In5P4As (I-4m2, no. 119), +0.75% biaxial strain in the (001) plane | GFN1-xTB (tight binding) | volume: 27.0 Å³ per atom
YAl2Ge2 (P-3m1, no. 164) | LAK | volume: 21.2 Å³ per atom; vs experiment: volume = 20.52 Å³/atom (diffraction)
BaPTe3 (P21/c, no. 14) | MACE-MPA-0 (machine-learned potential) | volume: 36.2 Å³ per atom
stishovite (SiO2) (P42/mnm, no. 136) | DFT-LDA | calculated smallest direct gap: 5.433 eV; vs experiment: optical gap = 8.75 eV (single crystal, 290 K, optical absorption threshold)
Mg3ZnS4 (P3m1, no. 156) | DFT-LDA | volume: 21.0 Å³ per atom
Hf2ZrNb2N5 (Immm, no. 71) | DFT (PBEsol) | volume: 11.1 Å³ per atom
β-Co | EAM (force field) | shear modulus (Hill average): 59.59 GPa | Young's modulus (Hill average): 160.6 GPa | elastic constant C11: 212.2 GPa | elastic constant C12: 156.4 GPa | elastic constant C44: 98.43 GPa | Poisson's ratio (Hill average): 0.347; vs experiment: Young's modulus = 199.7 GPa (β (fcc), 298 K), C11 = 225 GPa (298 K), C12 = 160 GPa (298 K), C44 = 92 GPa (298 K), Poisson's ratio = 0.337 (β (fcc), 298 K); Co (P63/mmc): shear modulus = 78.5 GPa (298 K)
CdZnS2 (P-4m2, no. 115) | PET-OMat-S+D3(BJ) (machine-learned potential) | energy relative to the R3m structure: -15.64 meV/atom
Al3PAsSb (P3m1, no. 156) | DFT (PBEsol) | volume: 24.1 Å³ per atom
Ag2CoMnO4 (I-4m2, no. 119) | PBE+U | magnetic moment: 0.96 μB per atom
Sc3In2N5 (I4/mmm, no. 139), -2% biaxial strain in the (001) plane | revTPSS | volume: 11.7 Å³ per atom
VNbO4 (Pc, no. 7) | DFT (PBEsol) | shortest distance from V to another atom: 1.928 Å
K3Cr2Co2O8 (Pmmn) | PBE+U | formation energy: -1.82 eV per atom
Mg3ZnO4 (P4/mmm) | DFT-LDA | elastic constant C33: 317.5 GPa | elastic constant C44: 134.9 GPa | Poisson's ratio (Hill average): 0.209 | longitudinal speed of sound in a polycrystal: 8.570 km/s | transverse speed of sound in a polycrystal: 5.197 km/s | elastic Debye temperature: 815.6 K
WSi2O6 (C222) | DFT (r2SCAN) | calculated band gap: 0.96 eV
Ga3SeS2 (C2/m, no. 12) | DFT-LDA | electron effective mass: 0.14 electron masses